We ran DFT-r2SCAN on TiWSn₂ (space group P3m1, no. 156) and found that its theoretical density is 8.23 g/cm^3, its energy relative to the most stable decomposition products is 119 meV/atom, its crystal binding energy relative to isolated atoms is 4.86 eV/atom and its N(EF) is 0.33 per eV per atom. When La₂CuSiN₄ (space group I4̄, no. 82) is calculated with DFT-r2SCAN, the formation enthalpy is -0.9 eV/atom. When BaHfWO₆ (space group Pnma, no. 62) is calculated with DFT-r2SCAN, the calculated minimum direct band gap is 3.84 eV. We ran r²SCAN+rVV10 on the (01-1) surface of Na12Mg2W3O17 (space group P-1) and found that its surface energy per unit area is 0.9 J m⁻². When Ni₃Fe₃O₈ (space group Imma, no. 74) is calculated with r²SCAN+U, the average volume per atom is 10 Å³/atom. We ran DFT-PBEsol on Co₅Cu₃Be₆ (space group P4/mmm, no. 123) (remark: the magnetic order is undecided) and found that its maximum local magnetic moment is 1.58 μ_B, its μ0M is 0.14 T, its spin polarization ratio at the Fermi energy (absolute value) is 17 % and its min(E_non-FM) − EFM is 2 meV per magnetic atom. When Fe₂AlVO₆ (space group R3, no. 146) is calculated with r²SCAN+U, the average volume per atom is 10 Å³/atom. We ran DFT-r2SCAN on TiRu₃O₈ (space group Immm, no. 71) and found that its average volume per atom is 11 Å³/atom. We ran r²SCAN+U on Cr(BF₄)F (space group C2/c, no. 15) (remark: the magnetic order is undecided) and found that its maximum local magnetic moment is 3.10 μ_B, its μ0M is 0.49 T and its min(E_non-FM) − EFM is 0.0 meV per magnetic atom. When LiMoN₂ (space group P6₃/mmc, no. 194) is calculated with DFT-r2SCAN (remark: the magnetic order is undecided), the maximum local magnetic moment is 0.11 μ_B, the μ0M is 0.08 T, the spin polarization ratio at the Fermi energy (absolute value) is 30 % and the min(E_non-FM) − EFM is 0.0 meV per magnetic atom. We ran DFT-r2SCAN on a K₄CdAsP(0001) slab (space group R3m, no. 160) and found that its surface energy per unit area is 0.2 J m⁻². When hexagonal FeGe is calculated with DFT-r2SCAN, the average volume per atom is 15 Å³/atom. In experiments on FeGe (P213), the volume is 12.89 Å³/atom (diffraction). When LaAsSe (space group C2/m, no. 12) (reaction: release_Se) is calculated with the RPA on a reaction (on r²SCAN's orbitals), the RPA energy of the decomposition reaction yielding solid selenium is 1.78 eV per Se atom. When Ni₂O(SO₄) (space group I4₁/amd, no. 141) is calculated with r²SCAN+U, the maximum local magnetic moment is 1.69 μ_B, the μ0M is 0.00 T and the min(E_non-FM) − EFM is -2 meV per magnetic atom. When Li₃Fe₂SbO₆ (space group Cm, no. 8) (double counting: following, bands: pbesol, kelvin: 600) is calculated with PBEsol+DMFT at 600 K, the DMFT magnetic-ion character of the band-edge states (lesser of the two edge values, 0 if there is no gap or a broad band defines it) is 3 %. We ran DFT-PBEsol on MgCuZn₃ (space group P1, no. 1) and found that its average volume per atom is 14 Å³/atom.